phonons alone in r2SCAN, at 300 K run on LaAl2C2 (P-3m1) finished: r2SCAN electron mean free path at 300 K = 7.0 nm
r²SCAN run on TiGe₂O₆ (Cmmm), temperature: 300, grain: 20 finished: average LTC at 300 K excluding isotope scattering, from r2SCAN Boltzmann transport calculations = 21.00 W/(m·K), r2SCAN BTE 4ph share of heat-carrying phonon scattering at T = 300 K = 5 %, Λ at κ_cum/κ_L = 0.5 (r2SCAN phonon BTE, 300 K) = 37.8 nm
r2SCANh run on CsF₃ (cesium trifluoride) (R-3m) finished: calculated E_g = 3.98 eV
r²SCAN run on NbVO5 (Cc) finished: mean atomic volume = 14.4 Å^3/atom
phonons alone in PBEsol, at 300 K run on Mg₃CuIn₂ (P4/mmm) finished: electron MFP at 300 K = 13.1 nm
r²SCAN run on PbTaS₂ (P6₃/mmc) finished: Drude plasma frequency calculated with r2SCAN = 4.60 eV, r2SCAN resistivity of a square wire of width 8 nm at 300 K = 26.0 μΩ cm, phonon-limited resistivity at 77 K from the Ziman formula (r2SCAN) = 3.96 μΩ cm, temperature coefficient of resistivity (TCR) due to electron-phonon scattering at 300 K, calculated with r2SCAN = 0.36 % per K, Drude momentum relaxation time at T = 300 K calculated with r²SCAN = 11.2 fs, ρ_max/ρ_min over crystal directions = 3.08
r2SCAN+rVV10 run on BiI₃ (bismuth triiodide) (P-31m) finished: mean atomic volume = 43.0 Å^3/atom [expt.: BiI3 (R-3): volume 42.23 Å³/atom (diffraction)]
r²SCAN run on Zr₂Ge₂SbTe (P2₁/m) finished: net spin moment = 0.00 μB/atom
r²SCAN run on Mg₂SnGeP₄ (I-42m) finished: mean atomic volume = 23.4 Å^3/atom
r²SCAN run on D019 lanthanum trialuminide finished: mean atomic volume = 22.4 Å^3/atom
r2SCAN+rVV10 run on KAs₃O₄Cl₂ (P1) finished: calculated E_g = 3.02 eV
r2SCAN, from the optical spectrum run on Sr₂Pd₂Al (Fdd2) finished: Drude plasma frequency = 2.48 eV
r²SCAN run on vacancy-ordered double perovskite cesium titanium(IV) bromide finished: calculated Kane energy at the minimum direct band gap = 0.00 eV
HSE06 run on Li₃NbO₄ (lithium orthoniobate) (C2) finished: calculated minimum vertical gap between the valence and conduction bands = 4.56 eV
DD-r2SCANH with spin-orbit coupling run on Bi2O3 (P-3m1) finished: excess of the smallest direct bandgap over the fundamental bandgap at the DD-r2SCANH level = 0.48 eV
r²SCAN run on NaLaO2 (I41/amd) finished: calculated minimum vertical gap between the valence and conduction bands = 3.74 eV